Q: What does PBEsol0 give for tetragonal Ca4P2O (100) (I4/mmm) (d_slab = 9.0 Å)?
A: The calculated VBM–CBM gap is 2.05 eV.

Q: What does DFT (PBEsol) give for a neutral missing oxygen atom (site 6 of 8) in monoclinic HfTi3O8 (Pm) (supercell of 24 atoms)?
A: The average displacement of first-nearest-neighbor atoms away from the defect site is -0.135 Å and the max. displacement of host atoms is 0.615 Å.

Q: What does DFT (PBEsol) give for a film with its surfaces parallel to the (11-20) planes of MgZnO2 (approx. thickness: 8 Å, orientation: {110} (parent cubic basis))?
A: The calculated VBM–CBM gap is 0.93 eV.

Q: What does r2SCAN meta-GGA give for a sheet of TaVMoO8 (remark: doubtful)?
A: The EA is 7.44 eV.

Task: estimate the DFT (PBE) result for a neutral Al vacancy (site 2 of 2) in AlF3 (Cmcm) (24-atom cell).
Answer: total magnetization of the cell 3 μ_B and largest on-site spin moment 0.376 μ_B

Task: estimate the SevenNet-0 (machine-learned potential) result for rhombohedral HfTaCN (11-20) (R3m) (d_slab = 7.9 Å).
Answer: surface energy 2.16 J/m²

Q: What does HSE06@PBE give for the (10-10) surface of wurtzite ZnS (P63mc) (6.7 Å film)?
A: The calculated VBM–CBM gap is 3.47 eV.
Measurements on bulk ZnS (2H, P63mc) find a band gap of 3.91 eV (2 K, gap at Gamma).

Q: What does PET-MAD-S 1.6+D3(BJ) (machine-learned potential) give for Ga2TeSe (P63mc)?
A: The ΔHf is -0.54 eV per atom.

Q: What does revTPSS give for monoclinic Zn2SnSiN4 (Pc)?
A: The hole eff. mass (directional harmonic avg.) is 0.891 m0.

Task: estimate the DFT (PBE) result for a neutral Al-on-Ga antisite (site 2 of 2) in Ga2AlAs3 (P3m1) (24-atom cell).
Answer: average displacement of first-nearest-neighbor atoms away from the defect site -0.008 Å and max. displacement of host atoms 0.008 Å

Task: estimate the DFT (PBEsol) result for Ni substituting for Co (next to 6 Co, 1 Ge and 6 Si) in Co4GeSi3 (R3) (6.25% Ni).
Answer: lattice parameter a 6.251 Å, c lattice constant 7.718 Å, mean distance between the dopant and its 13 nearest neighbours 2.544 Å and ΔV_atom/V_atom 0.245 %

Task: estimate the r2SCAN meta-GGA result for monoclinic In2GaP3 (Cm).
Answer: hole eff. mass (directional harmonic avg.) 0.200 m0

Q: What does revTPSS give for monoclinic Sn2Ge3Se2Te3 (Cm) (remark: doubtful: it includes the strain energy of another functional's geometry)?
A: The ΔHf is -0.23 eV per atom.

Task: estimate the rVV10 result for a neutral missing molybdenum atom in monoclinic TaMoSe4 (Cm) (supercell size: 36 atoms, reference: pure elements).
Answer: ΔEf 3.52 eV

Task: estimate the DFT (PBE) result for a nanosheet of Bi2As2S3Te3 (remark: doubtful).
Answer: EA 5.41 eV

Task: estimate the DFT (PBEsol) result for germanium at the arsenic position (next to 4 Al) in rhombohedral InGa2Al2As5 (R3m) (6.67% Ge-doped).
Answer: lattice parameter a 4.082 Å, c lattice constant 49.89 Å, mean distance between the dopant and its 4 nearest neighbours 2.455 Å and ΔV_atom/V_atom 0.229 %

Task: estimate the DFT (PBEsol) result for a nanosheet of 2H-tungsten telluride (4-layer-thick film).
Answer: calculated minimum direct band gap 1.035 eV

Q: What does DFT (PBEsol) give for NiFe (R-3m)?
A: The lattice parameter a is 2.473 Å, the c lattice constant is 12.21 Å, the theoretical density is 8.820 g/cm3, the average nearest-neighbor distance is 2.473 Å and the minimum nearest-neighbour distance is 2.473 Å.
When NiFe (tetrataenite, P4/mmm) is measured, the density is 8.275 g/cm³ (calculated from cell).

Q: What does PET-OMat-S+D3(BJ) (machine-learned potential) give for tetragonal gallium orthophosphate (I-4)?
A: The volume is 14.8 Å^3/atom.
Measurements on GaPO4 (P3121) find a volume of 12.74 Å³/atom (293 K, diffraction).

Task: estimate the PBE+D3(BJ) result for rhombohedral CaAl2SnO6 (R-3) (remark: doubtful: it includes the strain energy of another functional's geometry).
Answer: ΔHf -2.63 eV per atom

Q: What does PBEsol+D3(BJ) give for the (110) surface of β-SrSi2 (I41/amd) (14.0 Å film)?
A: The average DOS within approximately ±0.2 eV of the Fermi level is 0.343 states/eV per atom.

Q: What does optB88-vdW give for a sheet of Hf3VSe8 (C2/m) (1 layer) (remark: doubtful: it includes the strain energy of another functional's geometry)?
A: The ΔHf is -1.11 eV per atom.

Task: estimate the PET-MAD-S 1.6 (machine-learned potential) result for Zn3STe2 (Cm).
Answer: volume 25.3 Å^3/atom

Q: What does DFT (PBEsol) give for monoclinic LuZrPt3Au (Cm)?
A: The average DOS within approximately ±0.4 eV of the Fermi level is 0.472 states/eV per atom.